| formula | symmetry | case | measured | functional | remark | volume [Å³ per atom] |
|---|---|---|---|---|---|---|
| In2GaSb3 | P-3m1 | - | - | PBEsol | - | 26.0 |
| MgCd2Se3 | P21 | [010] axis strained uniaxially by -1% | - | PET-OMAD-S (machine-learned potential) | - | 27.4 |
| ordered Mg0.5Cd0.5S0.25Se0.25Te0.5 | Pmm2 | (001) biaxial strain, ε = +1% | - | r²SCAN | - | 29.9 |
| Na2H2OTe | Pm | - | - | LDA | - | 16.5 |
| La2ScAlO6 | I4/m | (001) biaxial strain, ε = +1% | - | r²SCAN | - | 12.2 |
| NaSn2As2 | R-3m | [1-100] axis strained uniaxially by +1.2% | unstrained NaSn2As2 (R-3m): volume 25.55 Å³/atom (diffraction) | PW91 | - | 27.4 |
| AgAuCuSn | P3m1 | - | - | PBEsol | - | 19.2 |
| NaCl-type indium monoantimonide | - | - | InSb (F-43m): volume 34.12 Å³/atom (diffraction) | PBE | - | 29.1 |
| AgHF2 | R-3m | - | - | SevenNet-l3i5 (machine-learned potential) | - | 14.9 |
| MgZnO2 | Pm | +2% biaxial strain in the (010) plane | - | PET-OMAD-S (machine-learned potential) | - | 12.1 |
| ordered AlAs0.75P0.25 | P-43m | - | - | PET-OMat-S+D3(BJ) (machine-learned potential) | - | 22.1 |
| Sr3CuFe2O6 | P4/mmm | (001) biaxial strain, ε = +1.6% | - | PET-OMat-S (machine-learned potential) | - | 14.4 |
| rammelsbergite (nickel diarsenide) | - | (001) biaxial strain, ε = +1.6% | unstrained NiAs2 (Pnnm): volume 16.29 Å³/atom (diffraction) | PBE | - | 17.0 |
| In3Ga2AlAs6 | P-4m2 | [100] axis strained uniaxially by +1.2% | - | PET-OMAD-S+D3(BJ) (machine-learned potential) | - | 24.8 |
| B1 lead monoselenide | - | - | volume 28.71 Å³/atom (diffraction) | MS2 | - | 28.9 |
| AgNSe2 | Imm2 | - | - | PBE+D3(BJ) | - | 19.5 |
| IrCuNiAl3 | P4mm | - | - | PBEsol | - | 12.7 |
| Sr2TiRuO6 | P4/mmm | - | - | TPSS | - | 12.2 |
| antifluorite dilithium telluride | - | at 1 GPa | Li2Te (Fm-3m) at ambient pressure: volume 22.93 Å³/atom (diffraction) | r²SCAN | - | 22.1 |
| HfSc3N4 | Pm-3m | - | - | PBEsol | - | 11.1 |
| CsBa2AsBr2 | P-6m2 | -1.5% biaxial strain in the (0001) plane | - | PET-OMAD-S+D3(BJ) (machine-learned potential) | - | 37.0 |
| PrNi3Ga9 | R32 | - | - | PBE | - | 16.7 |
| CoAg | Pm-3m | - | - | PBE | - | 14.4 |
| Ni3Pd | Cmmm | at 8 GPa | - | PET-OMat-S (machine-learned potential) | - | 11.7 |
| ordered CdSe0.5Te0.5 | P3m1 | (0001) biaxial strain, ε = -1.5% | - | bond-order (force field) | - | 30.1 |
| ordered ScIn0.5Al0.5O3 | R3 | at 4 GPa | - | MACE-MPA-0 (machine-learned potential) | - | 11.1 |
| WTiSSe3 | P3m1 | - | - | r2SCAN+D3(BJ) | - | 20.5 |
| Ta2O5 (ditantalum pentoxide) | Pmmn | [010] axis strained uniaxially by -0.75% | unstrained Ta2O5 (Pmmm): volume 12.73 Å³/atom (diffraction) | r²SCAN | - | 13.8 |
| TiPtNi2Si4 | Pm | - | - | PET-OMat-S (machine-learned potential) | doubtful: it relaxed to a cell whose proportions differ from the given one's by over 8% | 13.8 |
| In2BP2As | Imm2 | - | - | r²SCAN | - | 21.1 |
| C16 Zr2Ni | I4/mcm | (001) biaxial strain, ε = +1% | unstrained Zr2Ni (I4/mcm): volume 18.32 Å³/atom (diffraction) | PBE | - | 18.6 |
| B1 zirconium(IV) carbide | - | - | volume 12.98 Å³/atom (298 K, diffraction) | PET-MAD-S 1.6 (machine-learned potential) | - | 13.2 |